LDA predicts that tetragonal CaZnO<sub>2</sub> (P-4m2) has an atomic volume of 12.5 Å3/atom.
PET-MAD-S 1.6 (machine-learned potential) predicts that Ruddlesden-Popper barium orthostannate (I4/mmm) has an atomic volume of 16.4 Å3/atom. In experiments on it, the volume is 16.17 Å³/atom (diffraction).
GGA-PBEsol predicts that CsKSe (P42/mmc) (on the lattice of CsRbSe) (remark: without LO-TO splitting) has a highest-frequency Γ mode without LO–TO splitting of 110 cm⁻¹.
HSE predicts that orthorhombic AgCoIn2Bi2 (F222) (remark: doubtful: it relaxed to a cell whose proportions differ from the given one's by over 8%; without LO-TO splitting) has a highest-frequency Γ mode without LO–TO splitting of 158 cm⁻¹.
MS0 predicts that monoclinic hafnia (C2/m) has an atomic volume of 14.3 Å3/atom. Experiment gives HfO2 (P21/c) a volume of 11.53 Å³/atom (diffraction).
MS1 gives cubic NaBaYWO<sub>6</sub> (F-43m) a theoretical minimum direct energy gap of 2.808 eV.
EV93 gives orthorhombic CsRbAuAs (Ama2) an orientationally averaged electronic relative permittivity ε<sub>r</sub>,∞ of 6.251 and a directionally averaged long-wavelength refractive index of 2.500.
r2SCANh gives trigonal Be<sub>3</sub>Zn<sub>5</sub>S<sub>8</sub> (P3m1) a theoretical band gap of 4.04 eV.
HSE predicts that orthorhombic ordered Sn<sub>0.1</sub>Ge<sub>0.3</sub>Si<sub>0.6</sub> (Imm2) ((100) in-plane biaxial strain of -3%) has a theoretical band gap of 0.15 eV.
optPBE-vdW predicts that monoclinic KRuO<sub>3</sub> (P2<sub>1</sub>/m) has a formation energy of -1.42 eV per atom.
GGA-PBEsol predicts that rhombohedral ordered Cd<sub>0.75</sub>Zn<sub>0.25</sub>Se (R3m) (under 4 GPa pressure) has a theoretical band gap of 0.64 eV.
rVV10 predicts that monoclinic Sn<sub>2</sub>TaSe<sub>4</sub>Te<sub>2</sub> (C2/m) ((001) in-plane biaxial strain of -0.5%) (remark: without LO-TO splitting) has a highest-frequency Γ mode without LO–TO splitting of 193 cm⁻¹.